{"compound": "LaOsGe3", "space_group": "I4mm", "method": "PBEsol", "E_f [eV atom⁻¹]": -0.6}
{"compound": "Li2SrSiO4", "space_group": "P3121", "method": "HSE06", "computed band gap [eV]": 6.5}
{"compound": "In2SeS", "space_group": "P3m1", "method": "rev-vdW-DF2", "E_f [eV atom⁻¹]": -0.4}
{"compound": "cubic Co2VSn (110) surface", "space_group": "#225", "system": "NM calculation", "method": "r2SCAN", "surface energy σ [J/m2]": 1.2}
{"compound": "monoclinic Sr3B2S6", "space_group": "#15", "method": "G₀W₀@r2SCAN (with r2SCAN's spin-orbit coupling added)", "computed minimum direct band gap (G0W0+SOC) [eV]": 4.22, "computed E_g,dir − E_g (G0W0+SOC) [eV]": 0.02}
{"compound": "β-magnesium dichloride (0001) surface", "space_group": "#164", "method": "r2SCAN+rVV10", "ionization energy [eV]": 8.5}
{"compound": "alpha-MoSi2", "space_group": "I4/mmm", "system": "(110) surface", "method": "RPBE", "RPBE molecular adsorption energy of N2 [eV]": -0.57}
{"compound": "orthorhombic Nb5B6 (081) surface", "space_group": "#65", "method": "r2SCAN", "surface energy σ [J/m2]": 3.1}
{"compound": "zincblende lithium fluoride", "space_group": "#216", "method": "r2SCAN", "average volume per atom [Å³ per atom]": 10, "experiment": "LiF (Fm-3m): volume = 8.17 Å³/atom (diffraction)"}
{"compound": "hexagonal C40 titanium disilicide (0001) surface", "method": "PBEsol", "surface energy σ [J/m2]": 2.0}
{"compound": "orthorhombic lithium gallium oxide (110) surface", "space_group": "#33", "method": "r2SCAN", "remark": "may be polar", "surface energy σ [J/m2]": 1.6}
{"compound": "rhombohedral GeSb2Se4", "space_group": "#166", "method": "r2SCAN+D4", "net magnetic moment μ [μB/atom]": 0.0}
{"compound": "melilite-type Ba2MgGe2O7 (001) surface", "method": "r2SCAN+rVV10", "remark": "about 3.0 eV more on a face of like energy", "electron affinity χ from a semilocal functional [eV]": -0.68, "IE (semilocal DFT) [eV]": 3.65}
{"compound": "rhombohedral CdGa4As4S", "space_group": "#160", "method": "r2SCAN+rVV10, without spin-orbit coupling, averaged at 300 K, over all directions", "avg. m_h* [mₑ]": 0.53}
{"compound": "rhombohedral CaAl2As2O7", "space_group": "#167", "method": "r2SCAN", "E_f [eV atom⁻¹]": -2.5}
{"compound": "orthorhombic Sc5SbSe4 (011) surface", "space_group": "#71", "method": "r2SCAN", "workfunction [eV]": 2.6}
{"compound": "monoclinic Sc4Pt2GeAs", "space_group": "#6", "method": "r2SCAN", "density [g/cm^3]": 7.78, "formation energy ΔE_cp relative to the most competing phases [meV atom⁻¹]": 67, "cohesive energy per atom [eV atom⁻¹]": 5.51, "electronic DOS g(E_F) [per eV per atom]": 0.55}
{"compound": "hexagonal ZrTi3 (20-21) surface", "space_group": "#194", "method": "PBEsol", "workfunction [eV]": 4.0}
{"compound": "tetragonal HfTa2N", "space_group": "#129", "method": "r2SCAN", "average volume per atom [Å³ per atom]": 15}
{"compound": "Gd2Zr2O7", "space_group": "Fd-3m", "system": "(110) surface", "method": "r2SCAN", "surface energy σ [J/m2]": 1.4}
{"compound": "tetragonal mercury oxide", "method": "r2SCAN", "bulk elastic modulus [GPa]": 130, "experiment": "HgO (Pnma): bulk modulus = 44 GPa (powder, high-pressure X-ray diffraction)"}
{"compound": "half-Heusler MgNiSb", "space_group": "#216", "system": "element: Sb", "method": "r2SCAN", "range of ¹²¹Sb isomer shifts across sites [mm/s]": 0.00, "¹²¹Sb quadrupole coupling constant [mm/s]": 0.00}
{"compound": "orthorhombic CuSbSe", "space_group": "#62", "system": "elements: metals", "method": "r2SCAN", "lowest E_f (antisite pair) [eV]": 1.29}
{"compound": "rhombohedral Mg2IrCu3", "space_group": "#166", "method": "r2SCAN, Reuss's bound at 300 K", "r2SCAN-calculated K_Reuss at 300 K [GPa]": 123.6}